HSE06 run on LiAgCl2 (lithium silver chloride) (space group P4/mmm, no. 123) finished: computed smallest direct gap = 3.685 eV
PBE+D3(BJ) run on MoReS2Se2 (space group Cm, no. 8), uniaxially strained by -2.4% along [010] (remark: doubtful: the cells may differ in a second way, such as a distortion that only some of them made, so their differences needn't come from the stated change) finished: volume = 17.9 Å³/atom
HSE06 run on BaTiO3 (space group Amm2), -2.4% biaxial strain in the (100) plane finished: computed smallest direct gap = 3.896 eV; vs lab value: unstrained BaTiO3 (tetragonal, P4mm): smallest direct gap 3.05 eV (single crystal, 298 K, from k^2 extrapolation, optical absorption edge)
PET-OMat-S (machine-learned potential) run on In4ScSbAs5N (space group P3m1, no. 156) finished: formation energy = -0.09 eV/atom
SevenNet-0 (machine-learned potential) run on SiGe (space group R-3m, no. 166) finished: lowest optical phonon at the zone centre (negative if imaginary) = 93.69 cm⁻¹
PBE run on TiVO4 (space group Pmn21) finished: largest spin moment on one atom = 0.731 μB, energy relative to the Cm structure = 29.00 meV/atom
PET-OMAD-S+D3(BJ) (machine-learned potential) run on 4H-carborundum, P63mc starting geometry finished: formation energy = -0.31 eV/atom; vs lab value: formation enthalpy -66.6 kJ/mol (4H)
MACE-MPA-0+D3(BJ) (machine-learned potential) run on LaScTa2O8 (space group Cm) finished: formation energy = -3.36 eV/atom
PBEsol run on cadmium dichloride (space group Pnnm, no. 58), at the lattice parameters of CaCl2 finished: static dielectric constant = 17.2
MACE-MPA-0 (machine-learned potential) run on Cd2HgZnS4 (cadmium mercury zinc sulfide) (space group Cm, no. 8) finished: formation energy = -0.48 eV/atom
PBEsol run on intermetallic CaMg2Bi2 (space group P-3m1, no. 164), (0001) biaxial strain, ε = +1% finished: mean electron effective mass = 0.04 m_e
PBE run on CdSbGaS4 (space group I-4, no. 82) finished: computed band gap = 0.83 eV
SCAN run on V2MoRu (space group Fm-3m), at 3 GPa finished: density of states within about 0.2 eV of the Fermi level = 0.392 states/eV per atom
PBEsol run on TiPt2S2Se4, sheet, +1% uniaxial strain along a shortest lattice vector finished: mean electron effective mass = 0.89 m_e
SevenNet-l3i5 (machine-learned potential) run on lithium niobite (space group P-6m2, no. 187) finished: volume = 10.3 Å³/atom; vs lab value: LiNbO2 (P63/mmc): volume 9.66 Å³/atom (diffraction)
LDA run on Ru2PS (space group Pmm2) finished: density of states within about 0.2 eV of the Fermi level = 0.573 states/eV per atom, mean Fermi velocity = 3.326 10⁵ m/s
PBEsol run on FeGeSi (space group Cmmm) finished: density of states within about 0.4 eV of the Fermi level = 0.517 states/eV per atom, spin polarisation near the Fermi level = -29.81 %, largest spin moment on one atom = 1.054 μB
LDA run on Hf3Si3N8 (space group Imm2) finished: volume = 11.0 Å³/atom
PBEsol run on Hg4S2SeTe (space group P1, no. 1), ordering with Cm symmetry, 46% of pairs unlike finished: volume = 28.5 Å³/atom
PBE+D3(BJ) run on RbAgCl2 (rubidium silver chloride) (space group P-3m1, no. 164) finished: mean electron effective mass = 0.36 m_e
PBE+D3(BJ) run on V2Sn3S8Se2 (space group P3m1, no. 156), (0001) biaxial strain, ε = +1.5% finished: strain normal to the (0001) plane = -1.729 %
PBEsol run on ErTiC4 (erbium titanium carbide) (space group Pmmm, no. 47), at the lattice parameters of ErHfC4 finished: mean distance to the nearest neighbour = 1.860 Å, mean distance from the Ti site to its 12 nearest neighbours = 2.375 Å
LDA run on Na2CaSnO4 (sodium calcium tin oxide) (space group C2/m, no. 12), (010) biaxial strain, ε = +1.6% (remark: doubtful: it includes the strain energy of another functional's geometry) finished: energy relative to the unstrained cell = 10.06 meV/atom
r²SCAN run on SnGe (tin germanide) (space group C2/m, no. 12), (001) biaxial strain, ε = +1.5% finished: density of states at the Fermi level = 0.473 states/eV per atom